Relaxed structures from a DFT study of interstitial N in Sc2O3 (Ia-3)

They can include metastable forms and reference structures, such as a clean host or a free molecule. Learned potentials proposed many of the starting structures, and made any amorphous part.

A periodic cell (NO96Sc64, atomic moments summing to 0.8 μB), relaxed in r2SCAN:
161
Lattice="-9.8336 -9.8336 0 -9.8336 0 -9.8336 0 -9.8336 -9.8336" pbc="T T T"
O -11.231 -11.115 -18.732
O -13.83 -13.364 -18.38
O -16.037 -15.712 -18.265
Sc -12.655 -14.756 -17.211
Sc -11.945 -9.829 -17.21
Sc -14.754 -12.293 -16.862
Sc -9.837 -7.371 -16.853
O -16.04 -13.813 -16.154
O -13.463 -10.774 -16.153
O -8.549 -8.9 -16.138
O -15.696 -18.276 -16.027
O -13.814 -16.156 -16.038
O -10.771 -11.227 -16.046
O -18.267 -16.046 -15.686
O -13.358 -13.465 -15.693
O -11.22 -8.553 -15.686
Sc -14.75 -14.752 -14.758
Sc -17.21 -12.643 -14.758
Sc -12.289 -11.945 -14.763
Sc -12.288 -16.855 -14.749
Sc -9.839 -9.848 -14.742
Sc -4.91 -9.834 -14.738
Sc -7.374 -7.724 -14.732
Sc -9.827 -4.923 -14.747
O -13.355 -18.372 -13.805
O -16.139 -16.045 -13.816
O -11.223 -13.459 -13.816
O -8.436 -11.129 -13.809
O -13.357 -8.56 -13.818
O -10.768 -16.131 -13.465
O -15.686 -13.362 -13.486
O -13.806 -11.234 -13.475
O -8.897 -8.448 -13.463
O -10.764 -6.314 -13.464
O -13.46 -15.681 -13.357
O -18.378 -13.809 -13.36
O -8.542 -13.82 -13.356
O -11.118 -10.78 -13.359
O -6.203 -8.893 -13.346
Sc -14.746 -17.2 -12.636
Sc -9.828 -12.298 -12.641
Sc -16.865 -14.763 -12.307
Sc -11.945 -14.741 -12.289
Sc -12.634 -9.844 -12.308
Sc -7.726 -9.839 -12.287
Sc -2.812 -9.828 -12.285
Sc -11.941 -4.924 -12.291
Sc -14.758 -12.295 -11.963
Sc -9.837 -17.197 -11.944
Sc -4.915 -12.293 -11.922
Sc -9.837 -7.387 -11.946
O -16.06 -10.772 -11.289
O -11.128 -18.71 -11.229
O -8.542 -15.691 -11.218
O -13.469 -13.804 -11.213
O -18.794 -11.194 -11.164
O -6.206 -10.771 -11.221
O -11.122 -8.911 -11.228
O -8.555 -5.869 -11.239
O -10.772 -13.353 -11.12
O -8.892 -11.233 -11.119
O -13.809 -8.438 -11.139
O -3.981 -8.435 -11.118
O -5.847 -6.295 -11.114
O -10.788 -3.528 -11.13
O -11.229 -16.029 -10.772
O -16.165 -13.463 -10.837
O -6.31 -13.469 -10.754
O -13.369 -11.116 -10.78
O -3.522 -11.116 -10.764
O -8.438 -8.546 -10.771
O -11.249 -6.227 -10.79
Sc -17.3 -11.959 -9.95
Sc -14.749 -9.783 -9.91
Sc -9.845 -19.649 -9.837
Sc -7.38 -16.867 -9.829
Sc -9.829 -14.746 -9.831
Sc -12.288 -12.638 -9.821
Sc -7.37 -11.941 -9.827
Sc -9.828 -9.836 -9.832
Sc -4.918 -9.827 -9.829
Sc -12.285 -7.736 -9.834
Sc -2.466 -7.713 -9.833
Sc -7.378 -7.012 -9.838
Sc -14.752 -4.928 -9.829
Sc -9.87 -4.939 -9.84
Sc -4.936 -4.875 -9.809
Sc -12.301 -2.811 -9.833
O -8.56 -3.645 -8.97
O -8.429 -13.465 -8.892
O -11.223 -11.122 -8.893
O -16.149 -8.575 -8.882
O -6.311 -8.531 -8.896
O -13.358 -6.219 -8.895
O -3.533 -6.194 -8.897
N -15.596 -11.271 -8.577
O -8.895 -16.151 -8.542
O -13.733 -13.362 -8.501
O -5.853 -11.217 -8.543
O -13.466 -8.908 -8.46
O -10.772 -8.438 -8.548
O -0.944 -8.43 -8.543
O -8.893 -6.307 -8.548
O -8.53 -0.935 -8.469
O -11.098 -13.82 -8.435
O -8.54 -10.772 -8.438
O -3.633 -8.883 -8.437
O -6.21 -5.832 -8.439
O -11.159 -3.98 -8.442
O -6.303 -2.632 -8.32
Sc -9.843 -2.462 -7.754
Sc -9.825 -12.295 -7.725
Sc -14.744 -7.391 -7.722
Sc -4.92 -7.36 -7.725
Sc -7.723 -14.758 -7.375
Sc -11.945 -9.837 -7.375
Sc -7.022 -9.824 -7.378
Sc -7.722 -4.872 -7.396
Sc -2.788 -4.934 -7.37
Sc -16.894 -9.803 -7.334
Sc -9.831 -7.363 -7.03
Sc -4.841 -2.541 -6.887
O -13.429 -10.767 -6.264
O -8.547 -8.886 -6.319
O -1.275 -5.866 -6.305
O -11.124 -5.848 -6.311
O -8.895 -13.366 -6.206
O -10.76 -11.227 -6.207
O -5.855 -8.433 -6.209
O -3.961 -6.327 -6.195
O -6.205 -4.083 -6.179
O -8.88 -3.503 -6.225
O -6.313 -11.12 -5.86
O -11.23 -8.538 -5.863
O -8.436 -6.189 -5.872
O -6.299 -1.303 -5.856
O -3.481 -3.664 -5.798
Sc -12.271 -11.928 -4.894
Sc -9.838 -9.824 -4.929
Sc -4.919 -9.835 -4.926
Sc -7.379 -7.713 -4.931
Sc -2.448 -7.04 -4.908
Sc -4.903 -4.951 -4.869
Sc -9.828 -4.91 -4.93
Sc -7.358 -2.832 -4.9
O -8.45 -11.12 -3.999
O -6.315 -6.217 -3.954
O -1.385 -3.633 -3.977
O -8.904 -8.424 -3.644
O -5.843 -3.531 -3.589
O -3.981 -1.394 -3.613
O -11.126 -10.762 -3.525
O -6.213 -8.896 -3.542
O -3.616 -5.894 -3.495
Sc -9.848 -12.296 -2.826
Sc -4.926 -7.386 -2.816
Sc -7.747 -9.819 -2.491
Sc -7.023 -4.92 -2.442
O -3.63 -3.986 -1.389
O -5.855 -6.327 -1.279
O -8.441 -8.54 -0.948

A periodic cell (NO96Sc64, charge +2, atomic moments summing to 0.8 μB), relaxed in r2SCAN:
161
Lattice="-9.8336 -9.8336 0 -9.8336 0 -9.8336 0 -9.8336 -9.8336" pbc="T T T"
O -11.159 -11.123 -18.716
O -13.821 -13.363 -18.387
O -16.045 -15.698 -18.284
N -8.884 -9.707 -17.791
Sc -12.671 -14.773 -17.211
Sc -11.981 -9.822 -17.231
Sc -14.775 -12.297 -16.875
Sc -9.972 -7.253 -16.937
O -8.672 -9.13 -16.571
O -13.481 -10.777 -16.16
O -16.051 -13.828 -16.142
O -15.7 -18.248 -16.008
O -13.827 -16.152 -16.043
O -10.814 -11.248 -16.035
O -18.31 -16.15 -15.734
O -13.37 -13.47 -15.701
O -11.195 -8.54 -15.72
Sc -12.289 -16.862 -14.759
Sc -14.744 -14.732 -14.755
Sc -12.332 -11.963 -14.756
Sc -17.218 -12.646 -14.748
Sc -9.931 -9.897 -14.704
Sc -7.302 -7.649 -14.684
Sc -9.831 -4.922 -14.735
O -8.462 -11.127 -13.86
O -13.34 -18.38 -13.797
O -16.153 -16.022 -13.803
O -11.233 -13.464 -13.824
O -13.36 -8.552 -13.835
O -8.882 -8.453 -13.591
O -10.786 -16.144 -13.471
O -15.694 -13.359 -13.461
O -13.821 -11.229 -13.472
O -10.779 -6.323 -13.478
O -13.471 -15.688 -13.365
O -8.542 -13.818 -13.36
O -11.134 -10.78 -13.363
O -18.383 -13.82 -13.35
O -6.189 -8.876 -13.344
Sc -9.83 -12.32 -12.651
Sc -14.731 -17.199 -12.624
Sc -16.864 -14.741 -12.283
Sc -11.96 -14.738 -12.303
Sc -7.721 -9.855 -12.321
Sc -12.649 -9.824 -12.307
Sc -2.823 -9.85 -12.289
Sc -11.944 -4.925 -12.296
Sc -9.835 -17.168 -11.964
Sc -14.74 -12.29 -11.959
Sc -9.833 -7.387 -11.98
Sc -4.923 -12.307 -11.941
O -11.16 -18.681 -11.268
O -6.212 -10.787 -11.252
O -11.114 -8.898 -11.257
O -8.543 -15.686 -11.235
O -13.479 -13.809 -11.229
O -8.893 -11.236 -11.15
O -16.037 -10.785 -11.222
O -8.55 -5.865 -11.247
O -10.782 -13.346 -11.133
O -4.016 -8.458 -11.133
O -13.795 -8.438 -11.139
O -5.855 -6.297 -11.125
O -10.775 -3.529 -11.116
O -18.732 -11.205 -11.005
O -11.246 -16.014 -10.792
O -16.163 -13.456 -10.77
O -6.31 -13.472 -10.778
O -13.342 -11.12 -10.798
O -3.52 -11.125 -10.756
O -8.438 -8.554 -10.839
O -11.216 -6.22 -10.793
Sc -9.974 -19.562 -9.93
Sc -9.841 -14.736 -9.856
Sc -17.168 -11.993 -9.858
Sc -14.704 -9.827 -9.886
Sc -9.832 -9.847 -9.855
Sc -2.544 -7.667 -9.869
Sc -7.384 -7.037 -9.851
Sc -9.832 -4.938 -9.856
Sc -7.38 -16.865 -9.842
Sc -12.29 -12.642 -9.838
Sc -7.386 -11.951 -9.846
Sc -4.947 -9.842 -9.835
Sc -12.27 -7.731 -9.844
Sc -4.926 -4.917 -9.828
Sc -12.304 -2.814 -9.846
O -8.441 -13.47 -8.895
O -11.226 -11.13 -8.899
O -16.098 -8.556 -8.913
O -6.347 -8.553 -8.9
O -13.359 -6.215 -8.91
O -3.561 -6.191 -8.895
O -8.477 -3.599 -8.88
O -8.913 -16.138 -8.572
O -15.63 -11.253 -8.562
O -5.876 -11.237 -8.556
O -10.764 -8.449 -8.561
O -1.098 -8.334 -8.592
O -8.9 -6.313 -8.56
O -11.129 -13.822 -8.45
O -13.813 -13.358 -8.543
O -8.558 -10.781 -8.459
O -6.223 -5.855 -8.452
O -11.161 -4.032 -8.459
O -13.46 -8.904 -8.441
O -3.682 -8.901 -8.447
O -8.387 -1.142 -7.951
Sc -14.723 -7.342 -7.757
Sc -9.836 -12.303 -7.727
Sc -4.951 -7.384 -7.722
Sc -9.959 -2.618 -7.656
Sc -7.731 -14.762 -7.388
Sc -11.929 -9.84 -7.378
Sc -7.048 -9.844 -7.381
Sc -7.731 -4.937 -7.378
Sc -2.832 -4.91 -7.387
Sc -16.479 -9.863 -7.349
Sc -9.835 -7.387 -7.031
Sc -4.868 -2.505 -6.991
O -13.45 -10.765 -6.3
O -8.557 -8.912 -6.304
O -11.131 -5.858 -6.318
O -1.316 -5.818 -6.308
O -6.209 -3.982 -6.316
O -8.897 -13.395 -6.203
O -10.759 -11.237 -6.196
O -5.871 -8.449 -6.206
O -3.987 -6.317 -6.211
O -8.915 -3.568 -6.191
O -6.331 -11.133 -5.861
O -11.225 -8.551 -5.856
O -8.443 -6.223 -5.863
O -3.512 -3.637 -5.844
O -6.227 -1.303 -5.804
Sc -12.263 -11.95 -4.91
Sc -9.831 -9.835 -4.903
Sc -4.938 -9.84 -4.929
Sc -7.384 -7.737 -4.917
Sc -2.48 -7.029 -4.918
Sc -9.837 -4.944 -4.91
Sc -4.924 -4.932 -4.913
Sc -7.377 -2.824 -4.925
Sc -4.864 -0.013 -4.851
O -6.313 -6.213 -3.984
O -1.373 -3.634 -3.969
O -8.437 -11.13 -3.926
O -8.898 -8.44 -3.621
O -5.858 -3.527 -3.634
O -3.962 -1.405 -3.616
O -11.114 -10.784 -3.496
O -6.211 -8.904 -3.514
O -3.63 -5.863 -3.528
Sc -9.829 -12.295 -2.776
Sc -4.926 -7.378 -2.818
Sc -7.02 -4.924 -2.465
Sc -7.726 -9.825 -2.439
O -3.625 -3.983 -1.396
O -5.86 -6.324 -1.293
O -8.475 -8.534 -0.933
Sc -4.924 -4.917 -0.015

A periodic cell (NO48Sc32, charge -1), relaxed in r2SCAN with forces of up to 0.26 eV/Å left:
81
Lattice="0 0 -9.8336 0 9.8336 0 9.8336 0 0" pbc="T T T"
Sc 0.034 0.009 -9.805
Sc 2.466 2.794 -9.796
Sc 4.914 4.9 -9.83
Sc 7.389 7.02 -9.812
O 3.623 1.293 -8.977
O 6.324 3.62 -8.897
O 1.406 6.215 -8.879
O 8.461 8.55 -8.873
O 8.864 1.416 -8.56
O 0.916 3.595 -8.56
O 4.031 8.378 -8.573
O 6.235 0.91 -8.452
O 5.872 6.282 -8.545
O 1.324 8.863 -8.484
O 3.626 3.967 -8.424
O 8.561 5.869 -8.42
Sc 4.944 2.431 -7.741
Sc 0.034 7.41 -7.689
Sc 2.103 4.925 -7.352
Sc 7.015 4.924 -7.371
Sc 2.918 9.775 -7.404
Sc 7.745 9.827 -7.355
Sc 9.731 2.59 -7.106
O 1.556 1.437 -7.035
Sc 4.945 7.349 -7.009
O 8.511 4.044 -6.27
O 3.632 5.821 -6.298
O 6.231 8.881 -6.309
O 4.113 1.356 -6.221
O 5.872 3.521 -6.205
O 0.955 6.331 -6.181
O 8.851 8.415 -6.168
N 1.526 0.386 -6.006
O 8.505 1.318 -5.867
O 1.345 3.675 -5.815
O 6.305 6.187 -5.841
O 3.639 8.453 -5.82
Sc 2.429 2.042 -5.03
Sc 7.378 2.811 -4.898
Sc 0.004 4.928 -4.882
Sc 4.901 4.883 -4.913
Sc 2.471 7.044 -4.902
Sc 7.367 7.693 -4.897
Sc 4.929 9.809 -4.912
Sc 9.768 9.822 -4.809
O 6.345 1.272 -3.972
O 3.531 3.596 -3.985
O 8.432 6.189 -3.943
O 1.389 8.519 -3.91
O 0.922 1.415 -3.577
O 8.888 3.522 -3.61
O 3.987 6.282 -3.619
O 5.861 8.422 -3.61
O 3.637 0.916 -3.534
O 6.204 3.959 -3.515
O 1.297 5.845 -3.499
O 8.517 8.825 -3.45
Sc 4.901 2.43 -2.823
Sc 0.011 7.359 -2.776
Sc 2.116 0.01 -2.462
Sc 2.818 4.878 -2.469
Sc 7.719 4.902 -2.443
Sc 7.027 9.814 -2.438
Sc 0.012 2.463 -2.084
Sc 4.921 7.353 -2.106
O 8.555 0.932 -1.389
O 1.302 3.978 -1.377
O 6.207 5.838 -1.376
O 3.639 8.874 -1.405
O 5.862 1.375 -1.298
O 3.983 3.5 -1.283
O 8.886 6.31 -1.271
O 0.936 8.445 -1.273
O 1.402 1.29 -0.912
O 8.446 3.637 -0.921
O 3.528 6.178 -0.944
O 6.331 8.519 -0.936
Sc 7.374 2.099 -0.018
Sc 0.015 4.95 -0.001
Sc 2.466 7.714 -0.011
Sc 4.943 9.811 -0.011

A periodic cell (NO48Sc32, atomic moments summing to 0.7 μB), relaxed in r2SCAN with forces of up to 0.28 eV/Å left:
81
Lattice="0 0 -9.8336 0 9.8336 0 9.8336 0 0" pbc="T T T"
Sc 0.004 4.923 -9.83
Sc 2.285 2.675 -9.659
Sc 4.941 5.03 -9.701
O 6.315 3.64 -8.877
O 1.41 6.194 -8.881
O 8.449 8.529 -8.881
O 3.509 1.231 -8.843
O 4.001 8.401 -8.551
O 6.213 0.932 -8.453
O 8.909 1.378 -8.544
O 0.854 3.559 -8.475
O 3.602 3.946 -8.479
O 5.915 6.341 -8.513
O 8.564 5.849 -8.431
O 1.299 8.871 -8.439
Sc 4.924 2.442 -7.738
Sc 0.02 7.361 -7.715
Sc 2.105 4.91 -7.355
Sc 7.062 4.9 -7.355
Sc 2.828 9.782 -7.363
Sc 7.743 9.818 -7.378
Sc 9.832 2.428 -6.989
Sc 4.94 7.366 -7.009
O 1.311 0.909 -6.31
O 8.562 3.964 -6.291
O 3.649 5.827 -6.32
O 6.237 8.859 -6.327
O 4.012 1.361 -6.214
O 5.87 3.494 -6.221
O 0.956 6.293 -6.189
O 8.921 8.423 -6.2
O 8.468 1.26 -5.854
O 3.549 8.499 -5.856
O 1.41 3.6 -5.838
O 6.336 6.182 -5.848
Sc 2.487 2.063 -4.926
Sc 7.41 2.796 -4.93
Sc 0.025 4.886 -4.9
Sc 4.946 4.887 -4.92
Sc 2.487 6.996 -4.908
Sc 7.407 7.698 -4.915
Sc 0.024 9.805 -4.909
Sc 4.946 9.783 -4.941
O 6.372 1.22 -4.026
O 3.552 3.594 -4.001
O 8.475 6.184 -3.974
O 1.423 8.515 -3.974
O 3.639 0.83 -3.608
O 0.961 1.372 -3.617
O 8.935 3.501 -3.619
O 6.287 3.974 -3.607
O 3.995 6.272 -3.623
O 5.881 8.385 -3.634
O 1.327 5.814 -3.507
O 8.577 8.866 -3.517
Sc 4.991 2.362 -2.94
Sc 0.028 7.356 -2.81
Sc 2.809 4.883 -2.475
Sc 7.729 4.898 -2.457
Sc 2.136 9.83 -2.461
Sc 7.051 9.795 -2.452
Sc 0.01 2.439 -2.099
Sc 4.935 7.349 -2.108
O 4.633 3.771 -1.485
O 8.551 0.921 -1.393
N 3.682 2.805 -1.361
O 6.236 5.877 -1.364
O 3.641 8.868 -1.395
O 5.902 1.346 -1.315
O 1.307 3.958 -1.347
O 8.917 6.303 -1.289
O 0.954 8.414 -1.291
O 1.341 1.237 -0.911
O 8.449 3.616 -0.939
O 3.513 6.162 -0.932
O 6.323 8.533 -0.932
Sc 4.922 0 -0.025
Sc 7.379 2.1 -0.009
Sc 7.409 7.023 -0.006
Sc 2.465 7.711 0
Sc 9.82 9.791 -0.007

A periodic cell (NO48Sc32, atomic moments summing to 0.7 μB), relaxed in r2SCAN with forces of up to 0.29 eV/Å left:
81
Lattice="0 0 -9.8336 0 9.8336 0 9.8336 0 0" pbc="T T T"
Sc 2.424 2.767 -9.803
Sc 4.858 4.911 -9.815
Sc 9.804 4.869 -9.799
Sc 7.346 6.985 -9.822
Sc 2.45 7.683 -9.818
Sc 4.89 9.777 -9.818
O 3.507 1.25 -8.878
O 6.214 3.631 -8.927
O 1.366 6.177 -8.886
O 8.398 8.515 -8.873
O 6.219 0.907 -8.486
O 0.97 3.534 -8.495
O 5.834 6.288 -8.529
O 3.957 8.401 -8.53
O 1.264 8.845 -8.452
N 9.295 1.255 -8.433
O 8.469 2.314 -8.384
O 3.608 3.947 -8.42
O 8.523 5.819 -8.427
Sc 4.899 2.428 -7.723
Sc 9.815 7.344 -7.71
Sc 2.107 4.91 -7.363
Sc 7.01 4.872 -7.366
Sc 2.768 9.808 -7.361
Sc 7.691 9.796 -7.337
Sc 4.903 7.345 -7.012
Sc 0.04 2.521 -6.877
O 3.626 5.841 -6.297
O 6.199 8.876 -6.309
O 1.321 0.902 -6.221
O 3.979 1.366 -6.2
O 5.845 3.495 -6.207
O 8.52 4.051 -6.2
O 0.936 6.308 -6.187
O 8.873 8.422 -6.19
O 8.43 1.275 -5.824
O 1.426 3.649 -5.789
O 6.301 6.183 -5.846
O 3.516 8.523 -5.847
Sc 2.458 2.077 -4.891
Sc 7.367 2.803 -4.896
Sc 4.907 4.897 -4.912
Sc 9.828 4.922 -4.873
Sc 2.453 7.009 -4.9
Sc 7.363 7.697 -4.903
Sc 4.903 9.816 -4.918
Sc 9.826 9.815 -4.899
O 6.289 1.267 -3.973
O 3.518 3.61 -3.962
O 8.428 6.2 -3.959
O 1.38 8.522 -3.971
O 0.921 1.373 -3.601
O 8.891 3.507 -3.606
O 3.967 6.277 -3.619
O 5.834 8.41 -3.631
O 3.611 0.906 -3.528
O 6.19 3.957 -3.511
O 1.285 5.845 -3.492
O 8.53 8.875 -3.497
Sc 4.878 2.443 -2.826
Sc 9.821 7.34 -2.805
Sc 7.704 4.916 -2.456
Sc 2.107 9.803 -2.457
Sc 6.988 9.79 -2.466
Sc 2.785 4.882 -2.439
Sc 9.806 2.429 -2.087
Sc 4.895 7.343 -2.105
O 8.478 0.929 -1.351
O 1.26 3.935 -1.367
O 6.175 5.829 -1.381
O 3.615 8.858 -1.384
O 5.745 1.328 -1.331
O 3.949 3.493 -1.274
O 8.879 6.293 -1.267
O 0.964 8.361 -1.313
O 8.388 3.628 -0.977
O 1.362 1.231 -0.938
O 3.49 6.179 -0.941
O 6.293 8.509 -0.938
Sc 7.184 2.174 -0.147
Sc 9.802 9.682 -0.102

A periodic cell (NO48Sc32, charge +2, atomic moments summing to 0.8 μB), relaxed in r2SCAN with forces of up to 0.23 eV/Å left:
81
Lattice="0 0 -9.8336 0 9.8336 0 9.8336 0 0" pbc="T T T"
O 3.554 1.296 -8.922
O 6.282 3.645 -8.903
O 1.356 6.288 -8.864
O 8.496 8.542 -8.881
O 8.79 1.526 -8.632
O 0.931 3.565 -8.566
O 3.956 8.407 -8.573
O 3.614 3.989 -8.451
O 5.847 6.319 -8.544
O 6.186 0.924 -8.435
O 8.515 5.818 -8.443
O 1.287 9.022 -8.149
Sc 4.929 2.488 -7.743
Sc 9.714 7.24 -7.657
N 0.486 0.002 -7.382
Sc 7.755 -0.001 -7.377
Sc 2.105 4.917 -7.375
Sc 6.979 4.918 -7.376
Sc 3.133 9.832 -7.376
Sc 9.713 2.594 -7.095
Sc 4.93 7.346 -7.009
O 1.284 0.801 -6.601
O 8.515 4.018 -6.309
O 3.615 5.847 -6.3
O 6.187 8.909 -6.317
O 3.956 1.425 -6.18
O 5.847 3.517 -6.209
O 0.93 6.271 -6.185
O 8.794 8.311 -6.119
O 8.495 1.293 -5.873
O 1.356 3.545 -5.887
O 6.283 6.191 -5.848
O 3.557 8.537 -5.829
Sc 7.365 2.805 -4.912
Sc -0.001 4.907 -4.886
Sc 4.909 4.913 -4.917
Sc 2.457 7.019 -4.907
Sc 7.324 7.674 -4.885
Sc 4.942 9.83 -4.879
Sc 2.501 2.167 -4.849
Sc 9.719 9.76 -4.819
O 6.322 1.288 -3.982
O 3.503 3.628 -3.974
O 8.443 6.192 -3.955
O 1.365 8.543 -3.971
O 0.935 1.38 -3.699
O 8.883 3.515 -3.64
O 3.976 6.3 -3.626
O 5.835 8.451 -3.611
O 3.628 0.957 -3.502
O 6.195 3.972 -3.529
O 1.288 5.851 -3.512
O 8.528 8.877 -3.476
Sc 4.921 2.465 -2.798
Sc 9.833 7.347 -2.78
Sc 2.106 0.002 -2.459
Sc 6.996 0.001 -2.458
Sc 2.806 4.916 -2.46
Sc 7.704 4.917 -2.46
Sc 9.832 2.487 -2.138
Sc 4.922 7.369 -2.121
O 8.527 0.959 -1.441
O 1.288 3.981 -1.406
O 6.194 5.861 -1.391
O 3.627 8.879 -1.416
O 5.833 1.385 -1.306
O 3.976 3.533 -1.292
O 8.882 6.317 -1.279
O 0.934 8.457 -1.22
O 8.441 3.642 -0.965
O 1.365 1.293 -0.946
O 3.503 6.205 -0.946
O 6.321 8.547 -0.935
Sc 9.719 0.076 -0.098
Sc 2.501 7.667 -0.071
Sc 4.941 0.005 -0.039
Sc 7.321 2.162 -0.034
Sc 2.457 2.816 -0.009
Sc 4.909 4.922 -0.001
Sc 9.832 4.927 -0.033
Sc 7.364 7.03 -0.008

A periodic cell (NO48Sc32, charge +2, atomic moments summing to 0.8 μB), relaxed in r2SCAN with forces of up to 0.28 eV/Å left:
81
Lattice="0 0 -9.8336 0 9.8336 0 9.8336 0 0" pbc="T T T"
Sc 7.5 2.194 -9.697
Sc 2.369 2.717 -9.738
Sc 5 5.008 -9.712
Sc 4.88 9.666 -9.737
O 3.488 1.201 -8.863
O 1.418 6.175 -8.885
O 8.449 8.535 -8.89
O 6.437 3.719 -8.759
O 6.237 0.916 -8.507
O 8.935 1.385 -8.528
O 0.932 3.499 -8.53
O 3.65 3.925 -8.494
O 5.899 6.358 -8.526
O 3.948 8.355 -8.536
O 1.285 8.866 -8.466
O 8.584 5.857 -8.444
Sc 4.953 2.435 -7.735
Sc 0.019 7.362 -7.711
Sc 2.132 4.899 -7.371
Sc 2.776 9.798 -7.364
Sc 7.735 9.804 -7.374
Sc 7.095 4.953 -7.31
Sc 0.008 2.444 -6.994
Sc 4.92 7.356 -7.002
O 1.283 0.914 -6.305
O 8.571 3.966 -6.286
O 3.643 5.83 -6.324
O 6.21 8.874 -6.334
O 3.993 1.38 -6.215
O 5.853 3.505 -6.17
O 0.957 6.286 -6.204
O 8.899 8.421 -6.199
O 8.448 1.271 -5.862
O 1.404 3.613 -5.857
O 3.526 8.519 -5.868
O 6.3 6.209 -5.824
Sc 4.917 9.774 -4.961
Sc 2.422 2.07 -4.948
Sc 7.415 2.799 -4.931
Sc 0.007 4.905 -4.918
Sc 4.93 4.937 -4.939
Sc 2.454 7.029 -4.938
Sc 7.386 7.705 -4.921
Sc 0.002 9.814 -4.918
O 6.334 1.244 -4.008
O 3.481 3.635 -3.95
O 8.45 6.194 -3.981
O 1.39 8.527 -3.984
O 3.605 0.886 -3.603
O 0.93 1.364 -3.624
O 8.915 3.517 -3.617
O 3.963 6.315 -3.643
O 5.868 8.409 -3.637
O 6.216 3.968 -3.543
O 1.286 5.853 -3.515
O 8.546 8.888 -3.508
Sc 4.901 2.426 -3.162
Sc 9.83 7.37 -2.817
Sc 7.741 4.907 -2.463
Sc 2.75 4.976 -2.518
Sc 2.117 9.8 -2.467
Sc 7.058 9.765 -2.497
Sc 0.007 2.437 -2.11
Sc 4.934 7.338 -2.121
O 5.507 1.324 -1.45
O 8.437 0.983 -1.357
O 1.41 3.914 -1.365
O 6.223 5.826 -1.363
O 3.629 8.828 -1.381
O 8.922 6.293 -1.297
O 0.933 8.417 -1.3
O 4.26 3.173 -1.216
O 6.321 8.549 -0.95
O 1.36 1.246 -0.94
O 8.495 3.638 -0.93
O 3.55 6.097 -0.945
N 5.205 2.375 -0.62
Sc 0.034 4.928 0
Sc 7.428 7.026 -0.009
Sc 2.434 7.671 -0.018
Sc 9.819 9.791 -0.015

A periodic cell (NO48Sc32, charge -1), relaxed in r2SCAN with forces of up to 0.30 eV/Å left:
81
Lattice="0 0 -9.8336 0 9.8336 0 9.8336 0 0" pbc="T T T"
Sc 4.918 4.987 -9.825
O 1.283 6.229 -9.006
O 3.533 1.355 -8.903
O 6.32 3.664 -8.916
O 8.447 8.591 -8.925
O 8.908 1.449 -8.574
O 0.965 3.571 -8.566
N 4.092 8.514 -8.588
O 6.226 0.989 -8.462
O 3.648 4.033 -8.458
O 8.545 5.889 -8.456
O 5.913 6.318 -8.535
O 1.277 8.986 -8.496
O 3.352 7.367 -8.137
Sc 0.025 7.423 -7.787
Sc 4.932 2.494 -7.747
Sc 7.743 0.039 -7.4
Sc 7.05 4.938 -7.392
Sc 2.151 5.032 -7.433
Sc 2.84 9.831 -7.396
Sc 0.04 2.502 -7.05
Sc 4.983 7.356 -6.959
O 1.313 0.984 -6.333
O 8.58 4.011 -6.33
O 0.971 6.371 -6.251
O 6.268 8.94 -6.299
O 4.003 1.423 -6.229
O 5.894 3.534 -6.212
O 3.649 5.766 -6.191
O 8.936 8.484 -6.238
O 8.467 1.329 -5.884
O 1.435 3.685 -5.902
O 6.367 6.211 -5.833
O 3.593 8.576 -5.788
Sc 0.032 0.04 -4.958
Sc 2.486 2.153 -4.955
Sc 0.042 4.96 -4.959
Sc 4.952 0.041 -4.937
Sc 7.41 2.835 -4.931
Sc 4.953 4.923 -4.896
Sc 2.509 7.045 -4.932
Sc 7.421 7.773 -4.936
O 6.343 1.327 -3.988
O 3.549 3.649 -3.973
O 8.48 6.242 -4.007
O 1.406 8.58 -4.015
O 0.959 1.443 -3.665
O 8.932 3.577 -3.662
O 5.897 8.472 -3.651
O 3.65 0.988 -3.553
O 1.32 5.891 -3.55
O 4.019 6.331 -3.624
O 8.576 8.94 -3.556
O 6.243 3.984 -3.513
Sc 4.939 2.484 -2.809
Sc 0.022 7.411 -2.839
Sc 2.118 0.045 -2.503
Sc 7.053 0.036 -2.48
Sc 2.831 4.944 -2.471
Sc 7.742 4.962 -2.481
Sc 0.018 2.502 -2.142
Sc 4.942 7.421 -2.134
O 3.636 8.937 -1.482
O 8.562 0.991 -1.427
O 1.296 4.012 -1.421
O 6.218 5.894 -1.401
O 5.878 1.426 -1.311
O 4 3.564 -1.293
O 8.892 6.349 -1.32
O 0.914 8.506 -1.345
O 1.412 1.338 -0.975
O 8.432 3.657 -0.988
O 3.538 6.242 -0.989
O 6.349 8.588 -0.988
Sc 2.454 7.754 -0.077
Sc 4.915 0.03 -0.018
Sc 0.016 0.051 -0.033
Sc 7.377 2.148 -0.028
Sc 2.474 2.853 -0.015
Sc 9.814 4.941 -0.024
Sc 7.377 7.065 -0.011
